Calculated properties

With rev-vdW-DF2, we obtain for trigonal AlGa<sub>5</sub>N<sub>5</sub>As (space group P3m1) an average DOS within approximately ±0.4 eV of the Fermi level of 0.133 states/eV per atom.
Calculations on CSe2 (space group P42/mnm) with HSE06 hybrid DFT yield a calculated bandgap energy of 3.13 eV.
Calculations on BaCaSbH (space group P63mc) with DD-RSH-CAM yield a calculated minimum direct band gap of 2.492 eV.
With PET-OMat-S (machine-learned potential), we obtain for cubic HfAuNi<sub>4</sub> (space group F-43m) a lowest optical phonon frequency at Γ (imaginary shown as negative) of 117.8 cm-1.
With HSE06 hybrid DFT, we obtain for cubic BeTe (space group F-43m) (+2.4% [110] uniaxial strain, lateral dimensions fixed) a CBM effective mass of 0.35 m₀.
With SevenNet-l3i5 (machine-learned potential), we obtain for rhombohedral LaNi<sub>2</sub>In (space group R-3m) a lowest optical phonon frequency at Γ (imaginary shown as negative) of 78.68 cm-1.
Calculations on tetragonal V<sub>5</sub>CrFe<sub>4</sub> (space group P4/mmm) with rVV10 (remark: doubtful) yield a polycrystalline longitudinal sound velocity of 6.605 km s⁻¹, a polycrystalline shear wave velocity of 3.242 km s⁻¹ and a Debye temperature (elastic) of 472.1 K.
With DFT (PBEsol), we obtain for rhombohedral Zn<sub>3</sub>V<sub>2</sub>O<sub>8</sub> (space group R-3m) (biaxial ε<sub>∥</sub> = -1%, (0001) plane) a strain energy E<sub>s</sub> of 1.791 meV per atom and a mean biaxial stress (tension positive) of -2.145 GPa.
Calculations on α-Li<sub>3</sub>N (biaxially strained by +2% in the (0001) plane, cell otherwise fixed) with r2SCAN meta-GGA yield a static k value of 10.5. When unstrained Li3N (P6/mmm) is measured, the static permittivity is 6 (along c, infrared reflectivity).
Calculations on Cu2CdSiSe2Te2 (space group Fmm2) with HSE06 hybrid DFT yield a volume of 25.4 Å³ per atom.
With r²SCAN+SOC, we obtain for orthorhombic SrPd<sub>2</sub>AsP<sub>3</sub> (space group Imm2) (biaxial ε<sub>∥</sub> = -0.8%, (010) plane) a volume of 20.1 Å³ per atom.
Calculations on tetragonal Ni<sub>5</sub>LiP (space group P4/mmm) (uniaxial strain ε = +1.5% along [110]) with HSE06 hybrid DFT (remark: doubtful: the cells may be in different spin or electronic states, so their differences needn't come from the stated change) yield a volume of 11.4 Å³ per atom.
With WC, we obtain for B1 HfN a volume of 11.5 Å³ per atom. When it is measured, the volume is 11.53 Å³/atom (diffraction).
With TASK, we obtain for Al2SSeTe (space group P1, triclinic) a calculated bandgap energy of 2.57 eV.
With DFT-LDA, we obtain for Mn2Co3NiAu2N (space group Fmm2) an average DOS within approximately ±0.2 eV of the Fermi level of 0.881 states/eV per atom, a near-E<sub>F</sub> spin polarization of -33.79 % and a highest spin moment of any atom of 2.935 μ_B.
Calculations on ScBiO4 (space group Cmmm) (at 6 GPa) with DSH yield a calculated bandgap energy of 3.09 eV.
With SG4, we obtain for Na2BaBe2F8 (space group R-3m) a CBM effective mass of 0.56 m₀.
Calculations on trigonal CdZn<sub>2</sub>Se<sub>2</sub>Te (space group P3m1) with HSE06 hybrid DFT yield a calculated bandgap energy of 0.76 eV.
Calculations on monoclinic LaMoN<sub>3</sub> (space group P2<sub>1</sub>/m) with r2SCAN meta-GGA yield a CBM effective mass of 1.03 m₀.
Calculations on hexagonal VCu<sub>3</sub> (space group P6<sub>3</sub>/mmc) with HISS (remark: not the ground state) yield a lowest optical phonon frequency at Γ (imaginary shown as negative) of 90.70 cm-1.
With DFT (PBEsol), we obtain for monoclinic La<sub>4</sub>AgAuSn<sub>4</sub> (space group Cm) a density of 8.127 g/cm3, a nearest-neighbor distance averaged over all atoms of 2.976 Å, a lattice parameter a of 11.50 Å, a unit cell dimension b of 4.718 Å, a lattice parameter c of 11.32 Å and a cell angle beta (conventional cell) of 117.3 degrees.
With DFT (PBEsol), we obtain for Ni2CuAl (space group P4/mmm) an incompressibility of 187 GPa.
Calculations on rhombohedral MgHg<sub>3</sub>S<sub>4</sub> (space group R3m) (biaxial ε<sub>∥</sub> = +0.8%, (0001) plane) with DFT (PBEsol) yield a calculated bandgap energy of 0.00 eV.
Calculations on orthorhombic CaAuAl (space group Pnma) with MACE-MPA-0 (machine-learned potential) yield a volume of 21.6 Å³ per atom.